Calculated properties

Within GW (G0W0 from PBE), rutile stannic oxide in P4₂/mnm (biaxial ε_∥ = -1%, (001) plane) is found to have a calculated direct band gap of 1.872 eV. In experiments on SnO2 (P42/mnm), the band gap is 3.6 eV (n-type). InTe in R3m was studied in PBE+D3(BJ), where its calculated direct band gap equals 0.206 eV. As measured, InTe (I4/mcm) has a band gap of 0.22 eV (polycrystal, optical absorption). trigonal indium(III) oxide (In₂O₃) in P-3m1 was studied in AM05, where its calculated direct band gap equals 0.530 eV. Experiment gives In2O3 (cubic, Ia-3) a band gap of 2.8 eV (direct). Within HSE06@PBE, hexagonal silicon dioxide (SiO₂) in P6₃22 (biaxial ε_∥ = -1.2%, (0001) plane) is found to have a calculated direct band gap of 7.345 eV. In experiments on unstrained SiO2 (P42/mnm), the optical gap is 8.75 eV (single crystal, 290 K, optical absorption threshold). AlN in Fm-3m (-1.6% biaxial strain in the (111) plane) was studied in GLLB-SC, where its calculated direct band gap equals 8.490 eV. When AlN (F-43m) is measured, the smallest direct gap is 5.93 eV (film, spectroscopic ellipsometry). RbLiTa2O6 in Amm2 was studied in DFT-LDA, where its calculated direct band gap equals 2.802 eV. tetragonal SrPbTi₂O₆ in P4/mmm was studied in r2SCAN meta-GGA, where its calculated direct band gap equals 2.432 eV. orthorhombic CuH₂AsO₄ in Pna2₁ (uniaxial [010] strain of -1%) was studied in r2SCAN meta-GGA, where its calculated direct band gap equals 0.464 eV. trigonal HgZnS₂ in P3m1 was studied in r2SCAN meta-GGA, where its calculated direct band gap equals 0.875 eV. Within DFT (PBEsol), tetragonal SnAl₂HfO₆ in P4/mmm is found to have a calculated direct band gap of 2.168 eV. Within GW (G0W0 from PBEsol), B20 ruthenium monosilicide (remark: doubtful: the step to a band edge, which was taken from another method's bands, may not hold here) is found to have a calculated direct band gap of 0.549 eV. Experimentally, it has a band gap of 0.26 eV (electrical transport). orthorhombic PTO (PbTiO₃) in Amm2 was studied in GW (G0W0 from LDA), where its calculated direct band gap equals 3.754 eV.